Computed values

Formula, Symmetry, measured, Theory, Calculated band gap [eV]
CsRbPdF4, Pmmm, -, HSE06, 3.98
ordered Mg0.75Zn0.25Se, P-43m, -, HSE06, 3.25
Bi4Ti3O12, Pc, Bi4Ti3O12 (phase not stated): band gap = 3.2 eV, GW (G0W0 from r2SCAN), 4.04
NaLi2CeSb2, P-3m1, -, HSE06, 0.65
MgPt8, I4/mmm, -, r2SCAN, 0.00
La3GeI3, I4132, -, HSE06, 0.00
Ba3ThSe7, Imm2, -, HSE06, 1.76
Tl2PbMnO6, R3, -, HSE06, 1.47
Na5PuO6, C2/m, -, HSE06, 3.39
CaFe2O4-type NaTi2O4, -, -, r2SCAN+U, 0.00
Tl4USe4, C2/m, -, HSE06, 1.71
ordered Ba0.5Ca0.5SO4, P-3m1, -, r2SCAN, 6.00
TlCoOsO6, P312, -, HSE06, 0.00
NaIn5Br6, C2/m, -, r2SCAN+rVV10, 1.20
BiHg4S2Cl5, P21, "band gap = 2.52 eV (powder, diffuse reflectance)", HSE06, 3.26
Ca2NiTa2O8, C2/c, -, HSE06, 4.79
ZnCo4Se8, F-43m, -, HSE06, 0.00
TlAcNb2O7, P4/mmm, -, HSE06, 3.09
Sr4PbO5, I4, -, HSE06, 3.77
CsNBr, P-3m1, -, HSE06, 5.35
Cs8OCl3F3, R-3m, -, HSE06, 3.00
USnN, P4/nmm, -, r2SCAN, 0.00
Rb2CaCu3F12, C2/m, -, HSE06, 0.00
EuCuGa2, Cmcm, -, r2SCAN, 0.00